Computed values

Within PET-OMAD-S (machine-learned potential), PbSb2O6-type CaSb2O6 in P-31m is found to have a cell volume per atom of 13.4 A^3/atom. Measurements on CaSb2O6 (P-31m) find a volume of 13.27 Å³/atom (294 K, diffraction). Sr3ZrTi2O9 in Cmmm was studied in rigid-ion Morse (force field), where its cell volume per atom equals 12.9 A^3/atom. MnFe2Co4Ni5 in Pmmm (+1.2% uniaxial strain along [001]) was studied in MEAM (force field), where its cell volume per atom equals 11.3 A^3/atom. W2SnMoSe4Te4 in Cm (+1% biaxial strain in the (100) plane) was studied in rev-vdW-DF2, where its cell volume per atom equals 25.0 A^3/atom. Within GFN1-xTB (tight binding), GaB4N3As2 in R3m is found to have a cell volume per atom of 10.2 A^3/atom. Ni5Pd3 in I4/mmm (-1% biaxial strain in the (001) plane) was studied in MACE-MPA-0 (machine-learned potential), where its cell volume per atom equals 12.6 A^3/atom. InGaAlN3 in P3m1 (+0.75% biaxial strain in the (0001) plane) was studied in PET-MAD-S 1.6+D3(BJ) (machine-learned potential), where its cell volume per atom equals 12.4 A^3/atom. ZrCo2 in Fd-3m was studied in DFT-PBEsol, where its cell volume per atom equals 13.1 A^3/atom. When it is measured, the volume is 13.89 Å³/atom (diffraction).